Simulation summary

crystal; symmetry; system; theory; remark; result; experiment
AgCsK₂O₂; #139; -; HSE12s; -; calculated band gap 2.9 eV; -
As₂S₂Se; #166; -; rev-vdW-DF2; -; bulk elastic modulus 44 GPa; -
Ni₂P₂Ti; #139; -; DFT-HSE06; doubtful: it includes the strain energy of another functional's geometry; E_f -0.8 eV atom⁻¹; -
NaInI4; I-4; -; SCAN+rVV10; -; atomic volume 45 A^3/atom; NaInI4 (P21/c): volume 42.34 Å³/atom (diffraction)
CoNb₂; #140; -; DFT-HSE06; -; DOS within ~0.2 eV of EF 0.610 states/eV per atom; -
ordered ZrSe₀.₇₅S₁.₂₅; #8; -; HSE06+D3(BJ); -; calculated band gap 0.9 eV; -
Co₄Ge₃SiV₄; #215; at a pressure of 8 GPa; revM11; -; calculated band gap 5.9 eV; -
O₆Sc₂SiZn; #146; -; DFT-PBEsol; -; conduction-band effective mass 0.54 m_0; -
Al₂InN₄Y; #82; +4.5% (001) biaxial strain; DFT-PBEsol; -; lowest zone-centre optic mode frequency (negative when imaginary) 165.6 1/cm; -
TiAgAu; I4mm; on the lattice of TiPtAu; DFT-PBEsol; -; "DOS within ~0.2 eV of EF 0.602 states/eV per atom; Fermi velocity averaged over the Fermi surface 2.186 10⁵ m/s; electron spin polarization in an energy window around EF 23.76 %; largest single-site spin moment (m_max) 0.303 Bohr magnetons"; -
Cd₄S₂Se₃Zn; #160; -2% (0001) biaxial strain; DFT-PBEsol; -; "elastic strain energy 5.871 meV per atom; mean in-plane stress (negative in compression) -1.859 GPa"; -
ScSeTe; #8; -; PET-MAD-S 1.6 (machine-learned potential); -; E_f -1.3 eV atom⁻¹; -
FeScF6; R-3; on the lattice of FeAuF6; r²SCANh; -; calculated band gap 4.5 eV; -
CoFe₂Ni; #22; -; DFT-PBEsol; -; "DOS within ~0.4 eV of EF 1.081 states/eV per atom; electron spin polarization in an energy window around EF -28.18 %; highest Γ-point phonon frequency of the simulation cell 327.8 1/cm; largest single-site spin moment (m_max) 2.576 Bohr magnetons"; -
F₆HfZn; #148; -; optB88-vdW; -; conduction-band effective mass 0.60 m_0; -
Hg₃SeTe₃Zn; #25; +0.8% (001) biaxial strain; HISS; -; "calculated lowest direct bandgap 0.661 eV; elastic strain energy 0.720 meV per atom; mean in-plane stress (negative in compression) 0.489 GPa"; -
CdMgPd₃Si; #160; -; DFT-PBEsol; -; lowest zone-centre optic mode frequency (negative when imaginary) -42.25 1/cm; -
Cd2Al2O5; Ima2; -; DFT-PBEsol; -; atomic volume 11 A^3/atom; -
pyrochlore lutetium dititanate; -; +1% (001) biaxial strain; DFT-r2SCAN; -; "mass density 7.312 g/cm3; average nearest-neighbor distance 2.015 angstrom; minimum first-shell distance around O 1.954 angstrom; distance from oxygen to the furthest atom in its first coordination sphere 2.175 angstrom; strain along the (001) plane normal -0.654 %"; unstrained Lu2Ti2O7 (Fd-3m): density 7290 kg/m³
Cl₆GeHg; #148; -; RS-DDH; -; calculated lowest direct bandgap 2.943 eV; -
tetragonal scheelite bismuth vanadium tetraoxide; #88; -; DFT-PBEsol; -; calculated band gap 2.1 eV; -
AlGa₆N₇; #119; -; DFT-r2SCAN; -; "lowest zone-centre optic mode frequency (negative when imaginary) 101.8 1/cm; average lattice thermal conductivity at 300 K 116.2 W/(m K); lattice contribution to the thermal conductivity normal to the c axis at 300 K 136.8 W/(m K); orientation-averaged phonon thermal conductivity at 300 K for isotopically pure material 134.3 W/(m K)"; -
AgGe₂IrMg₄; #187; -; DFT-r2SCAN; -; atomic volume 18 A^3/atom; -
BaCu₂Te₂; #139; -; TM; -; atomic volume 25 A^3/atom; -
Bi₂OSe₂; #36; -; DFT (LDA); -; direction-averaged hole mass mh (harmonic mean) 0.588 m_0; -
CuPt₂; #194; -; r²SCAN-L; -; DOS within ~0.2 eV of EF 0.944 states/eV per atom; -
AgCuZr₄; #123; -; DFT-PBEsol; -; atomic volume 20 A^3/atom; -
MgZn5O6; C222; -; DFT-PBEsol; -; calculated band gap 1.0 eV; -
AlN₂Y; #156; -0.5% (101̄0) biaxial strain; DFT-PBEsol; -; atomic volume 14 A^3/atom; -
AcBrS; #129; under uniaxial strain of +2.4% in the [001] direction; DFT-PBEsol; -; low-frequency dielectric constant 13; -
LuNbSi; P4/nmm; on the lattice of YNbSi; DFT-r2SCAN; -; DOS within ~0.2 eV of EF 0.962 states/eV per atom; -
AlAsBSb; #25; -; PET-MAD-S 1.6 (machine-learned potential); -; atomic volume 21 A^3/atom; -